First-principles data

According to r2SCAN meta-GGA, FeB-type ZrSi has an average volume per atom of 17.7 A^3/atom. Experiment gives it a volume of 17.41 Å³/atom (diffraction).
According to DFT (PBE), C_N (site 1 of 4) in alpha-Ge3N4 (1 in every 16 substituted) (remark: doubtful: it includes the strain energy of another functional's geometry) has a substitution energy E_sub of 2.46 eV.
According to MACE-MPA-0 (machine-learned potential), Lu4O3S3 [No. 6] has an enthalpy of formation of -2.88 eV per atom.
According to HSE06@PBE, a two-dimensional (2D) nanosheet of rhombohedral WS2 (number of layers: 1) has a VBM depth below vacuum of 5.88 eV. Experimentally, WS2 (R3m) has an ionisation energy of 5.74 eV (film, 1 layer).
According to DFT-LDA, the (100) surface of tetragonal SrTiO3 [I4/mcm] (10.9 Å film) has a VBM depth below vacuum of 6.64 eV. Experimentally, SrTiO3 (cubic perovskite, Pm-3m) has an ionisation energy of 7.5 eV ((001) face, photoelectron spectroscopy).
At the DFT (PBE) level, neutral Si_Ta in tantalum niobium silicide (Ta2NbSi6) [No. 21] (36 atoms/cell) shows an average outward displacement of the defect's nearest neighbors of 0.002 Å and a largest atomic shift in the host crystal of 0.246 Å.
At the CHGNet 0.3.0 (machine-learned potential) level, the (001) surface of TiB [Pnma] (6.8 Å film) shows a surface energy per unit area of 2.13 J/m^2.
According to DFT (PBE), Ti_Ga (site 4 of 5) in InGa5P5As [No. 156] (dopant: Ti, 20%) (remark: doubtful) has a net spin magnetic moment per cell of 1 μB and a largest on-site spin moment of 0.679 μB.
According to DFT (PBE), the zincblende GaN (110) surface [No. 216] (9.6 Å slab) has a surface energy per unit area of 1.70 J/m^2.
According to DFT (PBEsol), the ordered GaAs0.2Sb0.8 (100) surface [No. 82] (14.3 Å slab) has an average nearest-neighbour interatomic distance of 2.592 Å, a z_max − z_min of the slab's atomic positions of 13.30 Å and a shortest interatomic contact of 2.466 Å.
According to MACE-MPA-0 (machine-learned potential), the L12 Pt3Zn (111) surface [No. 221] (8.9 Å slab) has a surface energy per unit area of 1.45 J/m^2.
At the DFT (PBE) level, MnZrO3 [R3c] (remark: not the ground state) shows an electron band mass of 2.39 m_e.
According to HSE06 hybrid DFT, the B6N3As2P (10-10) surface [No. 157] (13.4 Å slab) has a theoretical smallest valence-to-conduction band gap at the same k-point of 1.149 eV.
At the DFT-LDA level, a two-dimensional (2D) nanosheet of manganese sulfide (MnS2) [No. 2] (number of layers: 1) (remark: doubtful) shows an electron band mass of 6.98 m_e.
At the PBE+D3(BJ) level, a sheet of GeP [C2/m] (3 layers) shows a cleavage energy of 0.56 J/m^2.
According to PET-MAD-S 1.6 (machine-learned potential), perovskite KMgF3 [Pm-3m] has an average volume per atom of 12.6 A^3/atom. As measured, KMgF3 (Pm-3m) has a volume of 12.70 Å³/atom (diffraction).
At the r2SCAN meta-GGA level, HfTiGe2O8 [Immm] shows a direction-averaged hole mass mh (harmonic mean) of 1.744 m_e, a Γ-point frequency of the computational cell's topmost phonon branch of 840.5 cm⁻¹ and a mixing enthalpy with respect to Cmmm TiGeO4 and Cmmm HfGeO4 of 6.007 meV per atom.
At the SevenNet-l3i5 (machine-learned potential) level, Ge4SOSeTe [No. 6] (remark: doubtful: it includes the strain energy of another functional's geometry) shows a mixing enthalpy with respect to Pm Ge4S2SeTe and Pm Ge4O2SeTe of 30.42 meV per atom.
At the DFT (PBEsol) level, the ordered Mg0.5Zn0.5O (11-20) surface [No. 166] (7.5 Å slab) shows a VBM depth below vacuum of 4.71 eV.
At the LAK level, Hf_Ta in lithium tantalum niobium oxide (Li2TaNbO6) [No. 146] (1 in every 4 substituted) shows a net spin magnetic moment per cell of 1 μB and a largest on-site spin moment of 0.152 μB.
At the DFT (PBE) level, the Ni (111) surface (10.2 Å slab) shows a work function Φ of 5.03 eV. As measured, it has a work function of 5.22 eV (fcc, single crystal, (111) face, thermionic emission).
At the DFT (PBE) level, NiHfO3 [R-3] shows a Voigt–Reuss–Hill shear modulus of 65.20 GPa, an isotropic Young's modulus in the Voigt–Reuss–Hill (VRH) scheme of 172.2 GPa, a C11 of 272.4 GPa, a C12 of 156.0 GPa, a C13 of 97.69 GPa and a C33 of 218.9 GPa.
At the MACE-MPA-0+D3(BJ) (machine-learned potential) level, neutral v_As in CuAu-ordered Al0.5In0.5As (+2.4% biaxial strain in the (001) plane of the ordered structure, 32-atom supercell, referenced to the pure elements) shows a formation enthalpy of 2.53 eV.
At the rev-vdW-DF2 level, a two-dimensional (2D) nanosheet of Cr3CoS4Br4 [No. 38] (2 layers thick) shows an average nearest-neighbour interatomic distance of 2.369 Å, a vertical distance between the top and bottom atoms of 13.59 Å and an average layer spacing d_avg of 7.988 Å.